Simulation summary

formula  space group  theory  result  experimental value
BaGeF6  P42/mcm  r2SCAN  crystal density 4.45 g/cm³; cohesive energy per atom 4.72 eV per atom  BaGeF6 (R-3m): density 4.56 g/cm³
Sr2Sb2O2S3  C2  r2SCAN  magnetic moment per atom 0.0 μB/atom  -
Ni3Al2O8  C2/m  r2SCAN+U  calculated VBM–CBM gap 0.0 eV  -
AgScSe2  R-3m  r2SCAN+rVV10  magnetic moment per atom 0.0 μB/atom  -
Ca2H3Br  R-3m  r2SCAN+rVV10  volume per atom 16 Å3/atom  -
InOBr  Pmmn  PBE  formation enthalpy -1.2 eV per atom  -
Mg3CuB4  P-6m2  r2SCAN  volume per atom 11 Å3/atom  -
BaCeYb2O5  Cmc21  r2SCAN+U  volume per atom 16 Å3/atom  -
SrZnGe  P63/mmc  r2SCAN  magnetic moment per atom 0.0 μB/atom  -
LiH4BO4  C2  r2SCAN+rVV10  volume per atom 7 Å3/atom  LiH4BO4 (Pbca): volume 7.80 Å³/atom (diffraction)
PbCdBr4  R-3m  HSE06+D3  formation enthalpy -0.9 eV per atom  -
SrAgP  P63/mmc  r2SCAN  volume per atom 23 Å3/atom  volume 23.09 Å³/atom (diffraction)
TlAu3Se2  P-3m1  HSE06  calculated VBM–CBM gap 1.2 eV  -
NiCr2O4  Imma  r2SCAN  volume per atom 10 Å3/atom  NiCr2O4 (I41/amd): volume 10.22 Å³/atom (200 K, diffraction)
Ta3IrB4  Pmmm  PBE  magnetic moment per atom 0.0 μB/atom  -
BiIrS  Pca21  r2SCAN+D4  volume per atom 20 Å3/atom  -